| Crystal | Symmetry | lab value | Theory | Mean atomic volume [Å³ per atom] |
|---|---|---|---|---|
| Al$_3$GePd$_3$Pt | No. 146 | - | MACE-MPA-0 (machine-learned potential) | 14.8 |
| FePdSn$_4$ | No. 97 | - | PBEsol | 19.3 |
| Co$_2$NiSi$_6$ | No. 164 | - | PET-OMat-S (machine-learned potential) | 12.9 |
| Al$_2$GaP$_4$Sc | No. 123 | - | r2SCAN+rVV10 | 16.9 |
| wurtzite InSb | - | InSb (F-43m): volume = 34.12 Å³/atom (diffraction) | PBEsol | 34.7 |
| NaNbSe$_2$ | No. 194 | volume = 20.10 Å³/atom (diffraction) | PET-OMAD-S+D3(BJ) (machine-learned potential) | 19.0 |
| Ge$_6$MoW$_2$ | No. 21 | - | LDA | 14.6 |
| D023 HfAl3 | I4/mmm | - | AM05 | 16.7 |
| AuLi$_2$Mg$_3$ | No. 164 | - | PBEsol | 17.9 |
| Al$_2$As$_8$GaIn$_5$ | No. 6 | - | PET-OMat-S (machine-learned potential) | 27.2 |
| B8N4As3P | R3m | - | GFN1-xTB (tight binding) | 9.6 |
| CdMg$_3$O$_6$Zn$_2$ | No. 8 | - | PBEsol | 10.2 |